Simulation summary

HSE06 predicts that AlVO$_4$ [Cmm2] has a calculated least direct gap of 3.07 eV.

HSE06 gives BaAl2Si2O8 [P-3] a calculated least direct gap of 6.88 eV.

HSE06 gives Pd3P2Se6S2 [P-3m1] a calculated least direct gap of 2.19 eV.

As measured, HgAl2S4 (Fd-3m) has a density of 4.68 g/cm³ (spinel, metastable high-pressure phase, X-ray density). HSE06 predicts that spinel HgAl$_2$S$_4$ has a calculated least direct gap of 2.38 eV, a calculated band gap with spin-orbit coupling of 2.34 eV, a density of 4.65 g/cm³ and an energy above competing phases of 9 meV/atom.

r²SCAN predicts that CaPbLaF$_7$ [Imm2] has a calculated least direct gap of 5.89 eV.

HSE06 gives LaZnSbO [P4/nmm] a calculated least direct gap of 0.61 eV, a density of 6.61 g/cm³ and an energy above competing phases of -68 meV/atom.

HSE06 predicts that SbI$_3$Br$_2$Cl$_6$ [P$\bar{1}$] has a calculated least direct gap of 2.11 eV.

HSE06 predicts that CsScO$_2$ [Pna2$_1$] has a calculated least direct gap of 5.30 eV.

r²SCAN gives RbGaGe2O6 [C2221] a calculated least direct gap of 3.94 eV.

HSE06 predicts that InTeCl [Pnnm] has a calculated least direct gap of 2.58 eV.

In experiments on Bi2ZnO6 (P42/mnm), the band gap is 1.53 eV (trirutile) and the band gap is 1.8 eV (approximate, n-type conducting). HSE06 gives Bi$_2$ZnO$_6$ [P4$_2$/mnm] a calculated least direct gap of 0.60 eV and a calculated band gap with spin-orbit coupling of 0.55 eV.

Experiment gives ZrSe2 (P-3m1) a smallest direct gap of 1.61 eV and a density of 5.47 g/cm³. HSE06+D3 predicts that ZrSe$_2$ [R$\bar{3}$m] has a calculated least direct gap of 1.75 eV, a density of 5.61 g/cm³ and an energy above competing phases of 19 meV/atom.

HSE06 predicts that Ag$_3$PbSeI$_3$ [R3m] has a calculated least direct gap of 1.64 eV.

Experimentally, LiNiO2 (R-3m) has a band gap of 0.4 eV (powder). r²SCAN predicts that LiNiO$_2$ [C2/m] has a calculated least direct gap of 0.64 eV.

HSE06 predicts that ScInBr$_6$ [R3] has a calculated least direct gap of 3.78 eV.

HSE06 predicts that KPd2Se3 [R-3m] has a calculated least direct gap of 1.13 eV.

HSE06 predicts that YInS$_2$ [R$\bar{3}$m] has a calculated least direct gap of 2.75 eV.

HSE06 gives Ga$_4$SnTeSe$_3$ [Pnma] a calculated least direct gap of 2.06 eV.

r2SCAN+rVV10 predicts that CdSn$_5$Te$_6$ [R3m] has a calculated least direct gap of 0.67 eV.

HSE06 predicts that Cs$_2$PdC$_2$ [P$\bar{3}$m1] has a calculated least direct gap of 2.61 eV.

HSE06 gives magnesite (MgCO3) [R-3c] a calculated least direct gap of 7.69 eV.

HSE06 predicts that Mg$_2$GaTe$_2$I$_3$ [P3m1] has a calculated least direct gap of 1.36 eV.

HSE06 predicts that MgThO3 [Pnma] has a calculated least direct gap of 6.60 eV.

HSE06 gives AcZn$_3$N$_3$ [R$\bar{3}$] a calculated least direct gap of 1.91 eV, a density of 7.64 g/cm³ and an energy above competing phases of 104 meV/atom.